First-principles data

ordered Sc0.5In0.5N (space group P3m1) by r2SCAN meta-GGA => static k value 12.3
ordered ZrGe0.75Sn0.25 (space group P3m1), -1.2% biaxial strain parallel to (0001) by PET-OMat-S (machine-learned potential) => atomic volume 22.0 Å³/atom
HfTaN2 (space group P-6m2), at 2 GPa by LAK => near-Fermi-level density of states (DOS, window half-width ≈ 0.2 eV) 0.320 states/eV per atom, ⟨vF⟩ 5.010 10⁵ m/s
Zn3BiPAs2 (space group P-6m2) by MACE-MPA-0 (machine-learned potential) (remark: without LO-TO splitting) => highest-frequency Γ mode without LO–TO splitting 291 1/cm
Gd2Ir2O5S2 (space group I4/mmm) by PBE+U => formation enthalpy -1.84 eV per atom
Ni2Ga6B4O17 (space group Cm) by PBE+U => net spin moment 0.14 μB/atom
AlBN2 (space group Pmm2), under an applied pressure of 3 GPa by r2SCAN meta-GGA => directionally averaged hole effective mass (harmonic mean) 1.266 m0
GaTaO4 (space group I41/amd) by PBE0@PBE => calculated energy band gap 6.47 eV; vs lab value: GaTaO4 (P2/c): band gap = 4.61 eV (powder, diffuse reflectance)
ordered Sn0.5Si0.25Ge0.25O2 (space group Pmmm), +0.5% biaxial strain parallel to (001) by AM05 => average electron effective mass 0.17 m0
wurtzite GeC, initial structure: wurtzite by GFN1-xTB (tight binding) => energy relative to the P3m1 phase 6.39 meV per atom
diamond-cubic Ge by SevenNet-0 (machine-learned potential) => isotropic shear modulus μ (Hill approximation) 11.49 GPa, VRH Young's modulus 31.67 GPa, elastic tensor component C11 60.98 GPa, elastic tensor component C12 34.28 GPa, elastic tensor component C44 10.40 GPa, Poisson's ratio (Voigt–Reuss–Hill average) 0.378; vs lab value: shear modulus = 54.8 GPa, Young's modulus = 141 GPa (single crystal), C11 = 128.35 GPa (single crystal, 298 K), C12 = 48.26 GPa (diamond, single crystal, 298 K, adiabatic), C44 = 67.3 GPa (single crystal, 298 K), Poisson's ratio = 0.27 (diamond, 300 K)
cubic SrTiO3, -3.6% biaxial strain parallel to (110) by HSEsol => calculated energy band gap 3.08 eV; vs lab value: unstrained SrTiO3 (Pm-3m): band gap = 3.2 eV (powder, photoelectrochemical photocurrent spectrum)
Co3Ag3Sn2 (space group Pmm2), +1% biaxial strain parallel to (100) by DFT (PBE) (remark: doubtful: the k-mesh, or the interpolation on it, may be too coarse) => net spin moment 0.59 μB/atom
BiCl3, sheet by DFT (PBEsol) => ionisation energy 7.70 eV
rorisite (CaFCl) (space group P4/nmm) by PBE+rVV10L => calculated Eg^dir 5.653 eV
Ta2O5 (space group Pmm2), -1.6% biaxial strain parallel to (001) by SevenNet-l3i5 (machine-learned potential) => atomic volume 12.5 Å³/atom; vs lab value: unstrained Ta2O5 (Pmmm): volume = 12.73 Å³/atom (diffraction)
NaYGe2O6 (space group P4/mmm), under an applied pressure of 16 GPa by DFT (PBEsol) => atomic volume 9.8 Å³/atom
Al2SnO5 (space group Pnma) by DFT (PBEsol) => calculated energy band gap 2.54 eV
RuNiGe2 (space group Pmc21), +2.4% equibiaxial strain in (001), other strain components zero by DFT (PBEsol) => near-Fermi-level density of states (DOS, window half-width ≈ 0.2 eV) 0.291 states/eV per atom, energy difference ΔE with respect to the unstrained lattice 17.14 meV per atom, direction-averaged in-plane stress σip (positive for tension) 8.010 GPa
Rb2SrCo2F8 (space group R-3m) by PBE+U => formation enthalpy -2.91 eV per atom
TaGeSi (space group I4mm), uniaxial [110] strain of +2%, laterally clamped by DFT (PBEsol) => electronic DOS g(EF) 0.282 states/eV per atom, ⟨vF⟩ 7.713 10⁵ m/s, energy difference ΔE with respect to the unstrained lattice 7.348 meV per atom, uniaxial tensile stress (negative in compression) 7.482 GPa
Ru3Rh2Al5 (space group P4/mmm), +2% biaxial strain in the (100) plane by vdW-DF-cx (remark: doubtful: it includes the strain energy of another functional's geometry) => energy difference ΔE with respect to the unstrained lattice 9.281 meV per atom
Ti3V2S2Se8 (space group P3m1), on the lattice of Zr3V2S2Se8 by r2SCAN meta-GGA => net spin moment 0.14 μB/atom
ordered Zr0.5Ti0.5O2 (space group P2/c), +1.2% biaxial strain parallel to (001) by DFT (PBEsol) => calculated energy band gap 2.64 eV; vs lab value: unstrained Zr0.5Ti0.5O2 (alloy, Pbcn): band gap = 3.65 eV (diffuse reflectance at room temperature)
ordered Ga1.5Al0.5O3 (space group Cm), -1.6% biaxial strain parallel to (100) by MACE-MPA-0 (machine-learned potential) => atomic volume 10.5 Å³/atom
InVC2 (space group P63mc) by PET-OMat-S+D3(BJ) (machine-learned potential) => K0 151 GPa
HfZrTiN3 (space group P3m1), +1.5% biaxial strain parallel to (0001) by DFT (PBEsol) => near-Fermi-level density of states (DOS, window half-width ≈ 0.2 eV) 0.342 states/eV per atom, energy difference ΔE with respect to the unstrained lattice 6.656 meV per atom, direction-averaged in-plane stress σip (positive for tension) 6.853 GPa
TiNbN2 (space group Pmm2) by DFT (PBEsol) => atomic volume 10.1 Å³/atom
ε-FeSi (space group P213), [001] axis strained uniaxially by +1.6% by GW (G₀W₀@PBEsol) (remark: doubtful: the step to a band edge, which was taken from another method's bands, may not hold here) => calculated energy band gap 0.16 eV; vs lab value: unstrained FeSi (P213): band gap = 0.06 eV (electrical transport)
Ba2HgCuO4 (space group P4/mmm), +2.4% biaxial strain in the (100) plane by DFT (PBEsol) => atomic volume 18.6 Å³/atom
ordered Ga0.5Al0.5P (space group P-4m2) by DFT (PBE) => atomic volume 21.1 Å³/atom
ferroelectric LiNbO3, [1-100] axis strained uniaxially by -3% by r²SCAN+D3(BJ) => directionally averaged hole effective mass (harmonic mean) 1.881 m0